## stibnite Sb2S3 (Pnma)
revPBE+D3 results
unit cell dimension a: 10.905 Å
unit-cell edge length b: 3.825 Å
c-axis length: 10.813 Å
measured: a = 11.311, b = 3.836, c = 11.227 Å (300 K, powder XRD, on the paper's own axes)

## CsCl-type iron monoaluminide
vdW-DF2 results
orientation-averaged shear modulus G: 83.4 GPa
isotropic modulus of elasticity E: 213 GPa
effective isotropic Poisson ratio: 0.278
C11: 226 GPa
C12: 127 GPa
C13: 127 GPa
measured: Young's modulus = 261 GPa (B2)

## chalcopyrite copper gallium ditelluride
vdW-DF2 results
compression modulus: 36 GPa
measured: bulk modulus = 51.5 GPa (from speeds of sound)

## defect chalcopyrite cadmium indium telluride
BLYP results
mean atomic volume: 40.8 Å³ per atom
measured: volume = 34.10 Å³/atom (diffraction)

## barium magnesium tetrafluoride (No. 36)
revPBE+D3 results
C33: 91.1 GPa
C44: 18.1 GPa
C66: 28.6 GPa

## orthorhombic calcium tin oxide
PBE+D3 results
orientation-averaged shear modulus G: 80.1 GPa
isotropic modulus of elasticity E: 204 GPa
effective isotropic Poisson ratio: 0.274
C11: 278 GPa
C12: 92.4 GPa
C13: 109 GPa
measured: shear modulus = 88 GPa (powder, ultrasonic interferometry)

## Co2Al5 (No. 194)
vdW-DF-cx results
mean atomic volume: 13.6 Å³ per atom
measured: volume = 13.67 Å³/atom (diffraction)

## rock-salt tin monotelluride (No. 225)
DFT-PBEsol results
unit cell dimension a: 6.287 Å
measured: a = 6.327 Å (cubic, 298 K)

## monoclinic lanthanum orthovanadate, structure relaxed at the r²SCAN level
HISS results
computed smallest valence-to-conduction band separation at the same k-point: 5.98 eV

## pyrite-type nickel disulphide, structure relaxed at the r²SCAN level
PBEsol+DMFT at 600 K, paramagnetic results
computed energy gap: 0.00 eV
measured: band gap = 0.3 eV (vaesite, 300 K, approximate value)

## erbium ferrite orthoferrite
DFT (LDA) results
remark: 4f moments left out
net magnetic moment μ: 0.20 μB/atom

## BaTm2ZnO5 (No. 62)
r2SCAN0 results
optical permittivity ε_opt: 3.78